| Crystal | Symmetry | Method | Remark | Result | expt. |
|---|---|---|---|---|---|
| zircon-type ScPO4 | I41/amd | revTPSS | - | a-axis lattice constant 6.618 Å; c-axis lattice parameter 5.798 Å | a = 6.578, c = 5.796 Å (tetragonal) |
| rock salt sodium iodide | - | PBE+D3 | - | a-axis lattice constant 6.359 Å | a = 6.47 Å |
| AlB2-type hafnium diboride | #191 | LAK | - | a-axis lattice constant 3.151 Å; c-axis lattice parameter 3.508 Å | a = 3.14, c = 3.48 Å (powder) |
| monoclinic Bi7O5F11 | #5 | GGA-PBE | - | a-axis lattice constant 13.632 Å; b 5.697 Å; c-axis lattice parameter 9.328 Å; lattice parameter β 95.96 deg | a = 13.524, b = 5.529, c = 9.189 Å (293 K, powder X-ray diffraction, on the paper's own axes) |
| orthorhombic OsB2 | Pmmn | HSE06+D3 | - | a-axis lattice constant 2.827 Å; b 4.629 Å; c-axis lattice parameter 4.043 Å | a = 4.673, b = 2.87, c = 4.079 Å (orthorhombic OsB2 type, single crystal, 100 K, Pmmn setting, single-crystal XRD, on the paper's own axes) |
| marcasite-type RuAs2 | Pnnm | r2SCAN0 | - | a-axis lattice constant 5.384 Å; b 6.161 Å; c-axis lattice parameter 2.964 Å | a = 5.41, b = 6.17 Å (on the paper's own axes) |
| beta-AuTi3 | - | GGA-PBEsol | - | a-axis lattice constant 5.040 Å | a = 5.096 Å (A15, X-ray diffraction) |
| Be4Si2O7(OH)2 | Cmc21 | r²SCAN | - | a-axis lattice constant 8.703 Å; b 15.224 Å; c-axis lattice parameter 4.564 Å | a = 8.713, b = 15.268, c = 4.568 Å (diffraction, on the paper's own axes) |
| L12 Cu3Pd | #221 | revTPSS | - | a-axis lattice constant 3.650 Å | a = 3.662 Å (α', ordered Cu3Au type) |
| CaCl2-type CaBr2 | Pnnm | vdW-DF-cx | - | a-axis lattice constant 6.486 Å; b 6.895 Å; c-axis lattice parameter 4.290 Å | a = 6.584, b = 6.871, c = 4.342 Å (diffraction, on the paper's own axes) |
| orthorhombic NiYC2 | #38 | rev-vdW-DF2 | - | a-axis lattice constant 3.576 Å; b 4.501 Å; c-axis lattice parameter 5.991 Å | a = 3.573, b = 4.508, c = 6.035 Å (orthorhombic CeNiC2-type, Amm2 setting, powder XRD, on the paper's own axes) |
| orthorhombic strontium thiogallate (SrGa2S4) | #70 | DFT-LDA | - | a-axis lattice constant 12.016 Å; b 20.143 Å; c-axis lattice parameter 20.417 Å | a = 12.222, b = 20.501, c = 20.843 Å (orthorhombic layered, single crystal, 293 K, Fddd setting, single-crystal XRD, on the paper's own axes) |
| monoclinic calcium metavanadate (CaV2O6) | #12 | optB86b-vdW | - | a-axis lattice constant 9.886 Å; b 3.642 Å; c-axis lattice parameter 7.139 Å; lattice parameter β 104.67 deg | a = 10.049, b = 3.671, c = 7.033 Å (powder XRD, on the paper's own axes) |
| half-Heusler ZrNiSn | F-43m | B3LYP | - | a-axis lattice constant 6.171 Å | a = 6.11 Å (half-Heusler, MgAgAs type) |
| SrHfO3 | Pnma | GGA-PBE | - | a-axis lattice constant 5.847 Å; b 8.223 Å; c-axis lattice parameter 5.805 Å | a = 4.069 Å (perovskite, on the paper's own axes) |
| Ag6Mo10O33 | P-1 | PBE+U | it relaxed far from the starting structure | a-axis lattice constant 7.578 Å; b 9.037 Å; c-axis lattice parameter 11.741 Å; angle between the b and c axes 73.76 deg; lattice parameter β 75.71 deg; unit-cell parameter γ 72.41 deg | - |
| wurtz-kesterite SnZnLi2Se4 | - | PBE+D3 | - | a-axis lattice constant 6.674 Å; b 7.009 Å; c-axis lattice parameter 10.596 Å; lattice parameter β 128.95 deg | a = 6.685, b = 7.03 Å (single crystal, 296 K, single-crystal X-ray diffraction, on the paper's own axes) |
| orthorhombic FeLuO3 | - | r2SCAN+D3 | - | a-axis lattice constant 5.543 Å; b 7.533 Å; c-axis lattice parameter 5.173 Å | a = 5.547, b = 7.565, c = 5.213 Å (diffraction, on the paper's own axes) |
| orthorhombic PdAg2O2 | #71 | DFT-LDA | - | a-axis lattice constant 2.941 Å; b 4.445 Å; c-axis lattice parameter 9.749 Å | a = 3.008 Å (X-ray powder diffraction, on the paper's own axes) |
| cubic Cd4As2Br3 | #205 | AM05 | - | a-axis lattice constant 12.731 Å | a = 12.625 Å (150 K, diffraction) |
| Ti3GeC2 | P63/mmc | rev-vdW-DF2 | - | a-axis lattice constant 3.085 Å; c-axis lattice parameter 17.771 Å | a = 3.084, c = 17.8 Å (powder, energy-dispersive XRD) |
| L21 TiRu2Ge | - | r2SCAN+rVV10 | - | a-axis lattice constant 6.024 Å | a = 6.034 Å (polycrystal, 300 K, powder X-ray diffraction) |
| tetragonal Ti2Na2As2O | #139 | BLYP | - | a-axis lattice constant 4.122 Å; c-axis lattice parameter 15.556 Å | a = 4.079, c = 15.316 Å (anti-K2NiF4 type, 280 K, powder neutron diffraction) |
| Cu3SbSe4 | I-42m | vdW-DF3-opt2 | - | a-axis lattice constant 5.684 Å; c-axis lattice parameter 11.337 Å | a = 5.65, c = 11.24 Å (polycrystal, 97.8% dense, powder XRD) |